LaSi3N5 (P212121); HSE06; calculated min. direct gap 4.83 eV; vs lab value: optical gap 4.5 eV (as the onset of absorption, at an unstated temperature, by diffuse reflectance)